First-principles data

self-consistent phonons (a learned potential corrected by r2SCAN, on DFT's structure as the potential relaxed it when warm) run on epsilon-titanium monoxide, temperature: 300 finished: lowest static mode wavenumber in the superlattice at 300 K from SCPH using an r2SCAN-corrected machine-learned force field = 105 cm⁻¹, static ω of the softest cell-doubling phonon (T = 300 K, SCPH, r²SCAN-corrected ML potential) = 158 cm⁻¹, static ω(Γ) of the lowest optical branch at T = 300 K (SCPH, ML potential corrected to r2SCAN) = 251 cm⁻¹, anharmonicity measure σ including zero-point motion at 300 K from SCPH with an r2SCAN-corrected potential = 0.18, volume at 300 K from SCPH with an r2SCAN-corrected machine-learned potential = 10.37 Å^3/atom, vibrational free energy at 300 K from SCPH with an r2SCAN-corrected potential = 56.5 meV per atom [expt.: TiO (Fm-3m): volume 9.11 Å³/atom (diffraction)]
derived from AMSET without the carriers' screening of phonons (r2SCAN's bands fitted to HSE06's, with spin-orbit coupling), and from the phonons' Boltzmann equation (r2SCAN+rVV10) run on ZnMg2As2 [P3m1, trigonal] finished: peak n-type ZT at 900 K with the lattice thermal conductivity scaled from 300 K = 1.625
strained cells' levels (r2SCAN, without spin-orbit coupling) run on Ba4In2Te2Se5 [Imm2], temperature: 600, bands: hse06, carriers: electrons, doping: 19 finished: deformation potential Ξ of the conduction band = 2.8 eV
DFT-r2SCAN run on AlFe8 [I4/mmm, tetragonal] finished: maximum local magnetic moment = 2.77 μ_B, μ_0M = 2.24 T, magnitude of the spin polarization at the Fermi level = 47 %, energy change from FM to the most stable non-FM ordering = 218 meV per magnetic atom